compound	space group	system	observed	functional	volume per atom [A^3/atom]
KLiTa2O6	R3	+1% uniaxial strain along [0001]	-	DFT (PBEsol)	12.4
orthorhombic Hf₂GeSiO₈	Cmm2	-	-	PET-OMat-S (machine-learned potential)	10.7
tetragonal Hf₂TaNbC₄	P4/mmm	-	-	PET-OMAD-S (machine-learned potential)	11.5
tetragonal magnesium orthosilicate	I4/mmm	external pressure of 2.5 GPa	Mg2SiO4 (Pnma) at ambient pressure: volume = 10.37 Å³/atom (diffraction)	PBE+D3(BJ)	9.0